DFT results

Formula	Symmetry	Case	Theory	Remark	Result	measured
SnHg₃Se₂Te₂	#123	-	DFT (r2SCAN)	-	density 8.748 g cm⁻³; ⟨dNN⟩ 2.931 Å; unit-cell parameter a 4.256 Å; length of lattice vector c 11.88 Å; average distance from the Hg site to its 6 nearest neighbors 3.009 Å	-
CaAg₂S₂ (calcium silver sulfide)	#141	-	SevenNet-0 (machine-learned potential)	-	Hill shear modulus 16.30 GPa; polycrystalline Young's modulus (Hill) 43.67 GPa; second-order elastic constant C11 59.73 GPa; second-order elastic constant C12 24.66 GPa; second-order elastic constant C13 39.36 GPa; second-order elastic constant C33 111.1 GPa	-
VP₄ (vanadium phosphide)	#15	+1.5% (100) biaxial strain, out-of-plane dimension fixed	PBEsol+DMFT	-	max. long-lived d moment (PM state) 0.741 Bohr magnetons; largest unscreened (instantaneous) d-shell local moment 2.012 Bohr magnetons; quasiparticle mass renormalization 1.790	-
MgGeTeO₆	#149	-	DFT (r2SCAN)	-	average volume per atom 11 Å³ per atom	-
Bi₂O₂Se	#139	-	N12	-	hole eff. mass (directional harmonic avg.) 0.520 m_0; median of the energy distribution of optical transitions 3.677 eV	hole mass 2.41 m_e (single crystal, longitudinal, ARPES)
Mg₆MnAs₂ (magnesium manganese arsenide)	#189	-	DFT-LDA	-	total magnetic moment per atom 0.4 Bohr magnetons per atom	-
Cs₂Te₃ (cesium telluride)	#36	under uniaxial strain of +1% in the [100] direction	DFT (r2SCAN)	-	average volume per atom 47 Å³ per atom	-
KAlSe₂ (potassium aluminum selenide)	#122	pressurized to 8 GPa	MN15	-	calculated direct gap Eg,dir 5.189 eV	-
HfZr4N5	I4/mmm	+0.75% biaxial strain in the (110) plane	DFT (r2SCAN)	-	unit-cell parameter a 3.239 Å; length of lattice vector c 23.05 Å; density 8.423 g cm⁻³; ⟨dNN⟩ 2.270 Å; shortest Zr nearest-neighbour distance 2.279 Å; largest Zr–ligand distance in the first coordination shell 2.336 Å	-
ZrTiTe₄ (zirconium titanium telluride)	#10	biaxial ε∥ = -1.2%, (100) plane	r2SCAN+D3(BJ)	doubtful: the average over energy may be far from the value at the Fermi level itself, and can even change the other way	density of electronic states g(E) within roughly 0.2 eV on either side of the Fermi level 0.302 states/eV per atom	-
Y₃SbO₆	#148	-	MACE-MPA-0 (machine-learned potential)	-	formation enthalpy -3.0 eV/atom	-
HfNi₂Si₂ (hafnium nickel silicide)	#139	under uniaxial strain of +1.5% in the [100] direction	DFT-LDA	-	density of electronic states g(E) within roughly 0.2 eV on either side of the Fermi level 0.505 states/eV per atom	-
intermetallic ScTiPd	#189	cell parameters taken from ScTiNi	r2SCAN+rVV10	-	density of electronic states g(E) within roughly 0.2 eV on either side of the Fermi level 0.676 states/eV per atom	-
intermetallic Hg₄AgAl₃	#123	-	HSEsol+SOC	-	density of electronic states g(E) within roughly 0.2 eV on either side of the Fermi level 0.330 states/eV per atom	-
IrNi3Au6Al2	P3m1	-	AM05	doubtful: it includes the strain energy of another functional's geometry	formation enthalpy 0.0 eV/atom	-
Zr₂ScN (zirconium scandium nitride)	#194	-	SevenNet-0 (machine-learned potential)	-	lowest Γ-point phonon frequency excluding acoustic modes (imaginary reported as negative) 29.10 cm^-1	-
intermetallic Ni₃AgIn₄	#123	P4/mmm-ordered, unlike-pair fraction 50%	DFT (r2SCAN)	-	density of electronic states g(E) within roughly 0.4 eV on either side of the Fermi level 0.391 states/eV per atom; ΔE relative to the Im3̄m configuration -23.07 meV/atom	-
RhCo4Ga5	P4/mmm	-	hybrid DFT (HSE06)	-	calculated band gap Eg 0.0 eV	-
CuBS₂	#4	-	DFT (PBEsol)	-	calculated direct gap Eg,dir 0.866 eV	CuBS2 (I-42d): optical gap 3.61 eV (at an unstated temperature, by diffuse reflectance, on a powder)
Sc₄BiSe₃ (scandium bismuth selenide)	#47	under uniaxial strain of -1.2% in the [010] direction	DFT (PBEsol)	-	average volume per atom 21 Å³ per atom	-
VSn₃Se₈ (vanadium tin selenide)	#164	-	rev-vdW-DF2	-	total magnetic moment per atom 0.1 Bohr magnetons per atom	-
chalcopyrite CdGeP₂	#122	biaxial ε∥ = +1.5%, (001) plane	CHGNet 0.3.0 (machine-learned potential)	-	average volume per atom 23 Å³ per atom	unstrained CdGeP2 (I-42d): volume 22.15 Å³/atom (diffraction)
CuAgPb₂S₂F₂	#115	-	rSCAN	-	calculated direct gap Eg,dir 1.801 eV	-
intermetallic TaW₃Cu₂	#65	under uniaxial strain of -3% in the [010] direction	DFT (PBEsol)	-	calculated band gap Eg 0.0 eV	-
ZrHfGe₂O₈	#8	-	DFT (r2SCAN)	-	average volume per atom 13 Å³ per atom	-
TiAg	Pm-3m	-	PET-OMat-S (machine-learned potential)	-	incompressibility 105 GPa	-
K2LiAg3V2O8	P-4	-2% biaxial strain in the (001) plane	mBJ	-	calculated direct gap Eg,dir 2.451 eV	-
β-ZnCePO	-	-	BEEF-vdW	-	total magnetic moment per atom 0.2 Bohr magnetons per atom	-
Ba₃NiO₄ (barium nickel oxide)	#167	biaxial ε∥ = -0.5%, (0001) plane	HLE16	-	maximum site-projected spin moment 1.237 Bohr magnetons	-
intermetallic Ta₆PdAu	#123	-	EAM (force field)	-	second-order elastic constant C44 76.59 GPa; Poisson's ratio (Voigt–Reuss–Hill average) 0.361	-
intermetallic YMn₂Co₂	#139	biaxial ε∥ = +0.5%, (110) plane	DFT (r2SCAN)	doubtful	unit-cell parameter a 3.915 Å; length of lattice vector c 10.21 Å; density 6.723 g cm⁻³; ⟨dNN⟩ 2.438 Å; shortest Y nearest-neighbour distance 2.962 Å; largest Y–ligand distance in the first coordination shell 3.216 Å	-
intermetallic CsIn₃	#119	under uniaxial strain of -1.5% in the [001] direction	DFT (PBEsol)	-	average volume per atom 34 Å³ per atom	unstrained CsIn3 (I-4m2): volume 34.77 Å³/atom (diffraction)